DFT results

compound	symmetry	system	method	remark	CBM effective mass [m_0]	experimental value
sodium thallium tantalum selenide NaTl$_{2}$TaSe$_{4}$	I$\bar{4}$2m	-	rVV10	-	0.78	-
barium hafnium sulfide Ba$_{2}$HfS$_{4}$	Pbam	-	GLLB-SC	-	0.59	-
tin oxide SnO$_{2}$	Ama2	-	mBJ	-	0.66	SnO2 (P42/mnm): electron mass = 0.3 m_e (density-of-states)
lead oxide PbO	P4/nmm	-	revTPSS	-	0.26	-
ZnIn$_{4}$P$_{4}$Se	R3m	-	r²SCAN	-	0.09	-
cesium vanadium chloride CsVCl$_{6}$	F$\bar{4}$3m	-	r²SCAN	doubtful	2.81	-
ilmenite-type ZnSiO$_{3}$	R$\bar{3}$	+2% biaxial strain in the (10-10) plane, other dimensions held	r²SCAN	-	0.34	-
PbTiAs$_{2}$O$_{8}$	C2/m	+1.5% biaxial strain in the (010) plane	MGGAC	doubtful	1.48	-
strontium zinc oxide SrZn$_{7}$O$_{8}$	P3m1	on the lattice of CaZn7O8	MS0	-	0.20	-
lead aluminum niobium oxide Pb$_{2}$AlNbO$_{6}$	Fm$\bar{3}$m	+2.4% uniaxial strain along [110]	GLLB-SC	doubtful	0.71	-
sodium silver hafnium telluride NaAg$_{3}$HfTe$_{4}$	P$\bar{4}$3m	-	TASK	-	1.27	-
CuBSSe	Cc	at 16 GPa	GLLB-SC	-	0.39	-
CuGaSi$_{2}$O$_{6}$	R3	-2% biaxial strain in the (0001) plane	rSCAN	-	0.38	-
monoclinic TiSrAs2O8	C2/c	-	r²SCAN	doubtful	1.54	-
orthorhombic Bi$_{2}$S$_{3}$	-	-	LDA	-	0.40	electron mass = 0.76 m_e (polycrystal, 3.4e+19 carriers per cm³, 295 K)
Sr3V2O8	C2	-	r²SCAN	doubtful	2.23	-